Simulation summary

Within HSE06@PBE, ordered Sn₀.₂₅Ge₀.₇₅S₀.₃₇₅Se₀.₆₂₅ (No. 6) is found to have a calculated minimum direct band gap of 1.364 eV.
BN (F-43m) was studied in HSE06@PBE, where its calculated minimum direct band gap equals 10.55 eV. In the lab, BN (hexagonal (h-BN), P63/mmc) shows a smallest direct gap of 6.4 eV (film, 300 K, photocurrent spectroscopy).
A slab cut parallel to the (100) plane of BaHCl (~9 Å thick, outermost Ba replaced by Sr) was studied in HSE06@PBE, where its calculated minimum direct band gap equals 5.224 eV.
The (11-20) surface of rhombohedral Al4C3 (R-3m) (5.0 Å film) was studied in BLYP, where its calculated minimum direct band gap equals 0.473 eV.
Within LDA, zinc-blende CdTe (F-43m) is found to have a calculated minimum direct band gap of 0.681 eV. Measurements on it find a band gap of 1.5 eV (sphalerite, at Γ).
The (010) facet of demicheleite-(I) (BiSI) (6.2 Å thin film) was studied in r²SCAN, where its calculated minimum direct band gap equals 1.816 eV. As measured, bulk BiSI (Pnma) has a smallest direct gap of 1.63 eV (room-temperature photoluminescence peak).
Within GGA-PBEsol, Ga₃AsSb₂(11-20) surface (No. 156) (8.6 Å thin film) is found to have a calculated minimum direct band gap of 0.876 eV.
PbZrBr₆ (No. 149) was studied in HSE06@PBE, where its calculated minimum direct band gap equals 3.901 eV.
The (010) surface of Al5PAs4 (Cm) (4.0 Å film) was studied in HSE06@PBE, where its calculated minimum direct band gap equals 2.869 eV.
A sheet of InGaSeTe (R3m) (2 layers) was studied in LDA (VWN), where its calculated minimum direct band gap equals 0.995 eV.
polar orthorhombic HfO₂(100) surface (No. 29) (5.2 Å thin film) was studied in vdW-DF-cx, where its calculated minimum direct band gap equals 4.089 eV. Experimentally, bulk HfO2 (monoclinic, P21/c) has a smallest direct gap of 5.61 eV (powder, 300 K, diffuse reflectance).
Ca₂PI(11-20) surface (No. 166) (4.3 Å thin film) was studied in LDA, where its calculated minimum direct band gap equals 1.553 eV.
Within GGA-PBEsol, the (10-10) surface of wurtzite ZnO (P63mc) (11.4 Å film) is found to have a calculated minimum direct band gap of 0.851 eV. When bulk ZnO (wurtzite, P63mc) is measured, the band gap is 3.37 eV.
Within PBE0@PBE, zinc-blende ZnS(110) surface (11.4 Å thin film) is found to have a calculated minimum direct band gap of 4.278 eV. Experimentally, bulk ZnS (sphalerite, F-43m) has a band gap of 3.54 eV (298 K).
fluorite CaF₂(111) surface (6.2 Å thin film) was studied in r²SCAN, where its calculated minimum direct band gap equals 7.723 eV. Experiment gives bulk CaF2 (fluorite, Fm-3m) a smallest direct gap of 11.7 eV (single crystal, Γ15-Γ1 interband transition, above exciton peak, reflection spectra).
The (11-20) surface of InGaAs2 (P3m1) (8.4 Å film) was studied in HSE03, where its calculated minimum direct band gap equals 1.591 eV. When bulk Ga0.5In0.5As (alloy, F-43m) is measured, the band gap is 0.75 eV.